Calculations on C$_{2}$H$_{3}$ClCuN (space group Pnma) with r2SCAN + SOC yield an E$_{g}$ (r2SCAN+SOC) of 2.92 eV.
Calculations on CaZn$_{3}$(CO$_{3}$)$_{4}$ (space group R32) with r2SCAN yield an average partial charge on calcium by Bader partitioning of 1.67 e, an average partial charge on zinc by Bader partitioning of 1.47 e, an average partial charge on carbon by Bader partitioning of 2.39 e and an average partial charge on oxygen by Bader partitioning of -1.30 e.
With r2SCAN+U+rVV10, we obtain for Cd$_{2}$FeI$_{6}$ (space group C2/m) a Fe–I nearest-neighbor distance of 2.87 Å and a Cd–I nearest-neighbor distance of 2.98 Å.
With GW (G0W0@HSE06), we obtain for Ag$_{2}$InGaTe$_{4}$ (space group I$\bar{4}$2m) a calculated energy band gap of 0.9 eV. In the lab, AgGa0.5In0.5Te2 (alloy, I-42d) shows a band gap of 1.12 eV (film, 295 K, optical absorption edge).
Calculations on Ca$_{3}$Pt$_{4}$As$_{4}$ (space group Pmmm) with r2SCAN yield a plasma frequency ω$_{p}$ of 2.86 eV, a root-mean-square Fermi velocity of 3.40 ×10⁵ m/s, a ρ$_{0λ}$ product of 25.3 ×10⁻¹⁶ Ω m², a minimum plasma frequency of 2.34 eV, a maximum plasma frequency of 3.42 eV and a ρλ product along the best axis of 17.5 ×10⁻¹⁶ Ω m².
With r2SCAN, we obtain for CoIrPd (space group Pmmn) a 450 nm reflectance of 69 %, a 550 nm reflectance of 70 %, a 633 nm reflectance of 72 % and a 650 nm reflectance of 72 %.
With r2SCAN+rVV10 shifted to the HSE06 gap, we obtain for Er$_{4}$O$_{3}$Br$_{4}$ (space group Pmm2) an index of refraction for a-polarized light (589 nm) of 2.72, a refractive index at 589 nm for light polarized along b of 2.54 and a refractive index along the c axis at 589 nm of 2.44.
Calculations on V$_{3}$Te (space group Pm$\bar{3}$n) with r2SCAN yield a K$_{0}$ of 191 GPa.